Computed values

At the DFT-HSE06 level, B2 VRu (+1% equibiaxial strain in (110)) shows a V/N of 13.2 Å³/atom. In experiments on unstrained VRu (Pm-3m), the volume is 13.37 Å³/atom (diffraction).

At the DFT-r2SCAN level, monoclinic SnO2 (#9) shows a V/N of 22.4 Å³/atom. As measured, SnO2 (P42/mnm) has a volume of 11.92 Å³/atom (diffraction).

According to MACE-MPA-0 (machine-learned potential), delta-Al3Ni2 (P-3m1) (-2% uniaxial strain along [11-20]) has a V/N of 13.7 Å³/atom.

According to DFT-r2SCAN, orthorhombic MnO (#36) has a V/N of 12.8 Å³/atom. Experiment gives MnO (Fm-3m) a volume of 11.02 Å³/atom (diffraction).